Computed values

orthorhombic NiGe (space group Pnma)
functional: DFT (r2SCAN)
density: 8.21 g/cc
formation energy ΔEcp relative to the most competing phases: -38 meV atom⁻¹
cohesive energy: 4.53 eV atom⁻¹
total density of states (TDOS) at EF: 0.28 per eV per atom

Ac1 As1 O4 (space group #14)
functional: DFT (r2SCAN)
magnetic moment per atom: 0.00 μB/atom

Ge4 Ni3 Tc1 (space group #6), (101) facet
functional: PET-MAD
transition-state energy for H2 dissociation (MLIP energies and geometries): -0.57 eV
adsorption energy of intact H2 from a machine-learned potential, with geometries optimized by the same potential: -0.58 eV
dissociative adsorption energy of H2 with fragments on neighboring sites, relaxed and evaluated with a machine-learned potential: -0.71 eV

In3 Y5 (space group #193), NM calculation
functional: DFT (r2SCAN)
calculated band gap Eg: 0.00 eV

HO–Si–NH–Si–OH dimers
functional: Quantum ESPRESSO (PBE, equivalent core)
core-level shift (CLS) of O 1s: -0.29 eV
core-level shift (CLS) of N 1s: -0.55 eV
Si 2p chemical shift for the left atom: 1.40 eV
Si 2p chemical shift for the right-hand atom: 1.67 eV

Lu1 Pt1 Y2 (space group #14)
functional: DFT (r2SCAN)
site magnetic moment (max.): 0.06 μB
magnetisation μ0M: 0.04 T
absolute DOS spin polarization at EF: 6 %

ZrSiTe (zirconium silicon telluride) (space group #139), (001) facet
functional: DFT (r2SCAN)
E_surf: 0.02 J/m^2

Cl4 Pd1 Sr1 (space group #140)
functional: DFT (r2SCAN)
heat of formation: -1.73 eV atom⁻¹

zavaritskite (bismuth oxide fluoride)
functional: r²SCAN+D4
calculated band gap Eg: 3.79 eV
observed: optical gap 3.67 eV (from a Tauc plot for an indirect gap, at an unstated temperature, by diffuse reflectance, on a powder)

ThGe2 (thorium digermanide) (space group #191), (10-10) facet
functional: r²SCAN+rVV10
E_surf: 0.78 J/m^2

Ba3 Ca2 La1 Si3 (space group #59), (001) facet
functional: DFT (PBE)
E_surf: 0.40 J/m^2

Sr2Th8Co5Ni3 (space group Pmm2), no spin
functional: r²SCAN+rVV10
cell volume per atom: 23.7 A^3/atom

N1 Ti2 Zn1 (space group #194), (10-12) facet
functional: DFT (r2SCAN)
vacuum work function: 3.54 eV

Ba2 Cl1 Cu1 O2 (space group #166), (0001) facet
functional: r²SCAN+rVV10
E_surf: 0.59 J/m^2

Co1 Ir2 P3 Rh3 (space group #129)
functional: DFT (r2SCAN)
magnetic moment per atom: 0.00 μB/atom

Li1 Pd4 Sr1 (space group #65)
functional: DFT-LDA
cell volume per atom: 17.1 A^3/atom